The (110) face of CrIrGa$_{2}$ (Fm-3m) (slab thickness = 10.7 Å) was studied in hybrid DFT (HSE06), where its magnetic moment equals 0.90 Bohr magnetons per atom.

Within WC, the (110) face of TiVC (I-42d) (slab thickness = 7.3 Å) is found to have a magnetic moment of 0.23 Bohr magnetons per atom.

Within hybrid DFT (HSE06), a (010) film of MnPdTe4 (about 8 Å thick ({11-20} on the underlying hexagonal axes)) is found to have a magnetic moment of 0.58 Bohr magnetons per atom.

Within PBEsol+SOC, the (110) surface of FeCo4Al3 (P4/mmm) (4.0 Å film) is found to have a magnetic moment of 0.74 Bohr magnetons per atom.

The (110) face of CoNiCu$_{3}$ (I4mm) (slab thickness = 5.3 Å) was studied in r2SCAN+rVV10, where its magnetic moment equals 0.52 Bohr magnetons per atom.

The (11-20) face of Mg$_{2}$NiO$_{3}$ (P-3m1) (slab thickness = 7.5 Å) was studied in DFT (r2SCAN), where its magnetic moment equals 0.33 Bohr magnetons per atom.

NdO2 (C2/m) was studied in PBEsol+SOC, where its magnetic moment equals 0.98 Bohr magnetons per atom.

Within AM05, TiV$_{3}$O$_{8}$ (C222) is found to have a magnetic moment of 0.25 Bohr magnetons per atom.

inverse Heusler Mn2CoAl (F-43m) was studied in DFT (PBEsol) (remark: doubtful), where its magnetic moment equals 0.50 Bohr magnetons per atom. In experiments on it, the saturation moment per atom is 0.5 μB (polycrystal, 5 K, SQUID magnetometry).

Within HISS, NiNbO4 (I41md) is found to have a magnetic moment of 0.17 Bohr magnetons per atom.

Within r2SCAN+D3(BJ), TiVO$_{4}$ (C222$_{1}$) is found to have a magnetic moment of 0.17 Bohr magnetons per atom.

The (11-20) face of CoCuAl$_{5}$ (R3m) (slab thickness = 5.6 Å) was studied in optPBE-vdW, where its magnetic moment equals 0.15 Bohr magnetons per atom.

The (001) face of dicobalt germanide (P4/nmm) (slab thickness = 5.8 Å) was studied in hybrid DFT (HSE06), where its magnetic moment equals 1.04 Bohr magnetons per atom.

The (001) face of Co$_{2}$Al$_{3}$ (I4/mmm) (slab thickness = 14.1 Å) was studied in HISS, where its magnetic moment equals 0.28 Bohr magnetons per atom.

Within DFT (PBEsol), the (110) surface of Fe2NiGa (F-43m) (4.0 Å film) is found to have a magnetic moment of 1.37 Bohr magnetons per atom.

Within HSE12, the (110) surface of Ba2PoMnO6 (Fm-3m) (11.6 Å film) (remark: not the ground state) is found to have a magnetic moment of 0.30 Bohr magnetons per atom.

CeMnFeGe$_{2}$ (I-4m2) was studied in SCAN+rVV10, where its magnetic moment equals 1.02 Bohr magnetons per atom.

Within DFT (PBEsol), the (110) face of Sc$_{5}$CoGa$_{4}$ (P4/mmm) (slab thickness = 6.8 Å) (remark: doubtful) is found to have a magnetic moment of 0.00 Bohr magnetons per atom.

Within DFT (PBEsol), a film, in (001) orientation, of NiAu$_{2}$ (≈13 Å thick, Au → Ag substitution at the outermost Au sites) is found to have a magnetic moment of 0.07 Bohr magnetons per atom.

The (10-11) face of Rh$_{2}$Ni$_{3}$ (R-3m) (slab thickness = 4.5 Å) was studied in hybrid DFT (HSE06) (remark: doubtful), where its magnetic moment equals 1.06 Bohr magnetons per atom.

Within DFT (PBEsol), MnCo2Ge (I4/mmm) is found to have a magnetic moment of 1.25 Bohr magnetons per atom. Experimentally, MnCo2Ge (Fm-3m) has a saturation moment per atom of 1.278 μB (saturation magnetisation).

Within hybrid DFT (HSE06), the (101) face of Mg$_{2}$Sc$_{2}$Co (I4/mmm) (slab thickness = 12.3 Å) is found to have a magnetic moment of 0.14 Bohr magnetons per atom.

The (110) face of Ba$_{2}$LaRhO$_{6}$ (Fm-3m) (slab thickness = 6.0 Å) was studied in DFT (r2SCAN), where its magnetic moment equals 0.20 Bohr magnetons per atom.

Within SCAN+rVV10, the (100) face of FeCuAl (P4/nmm) (slab thickness = 5.8 Å) is found to have a magnetic moment of 0.93 Bohr magnetons per atom.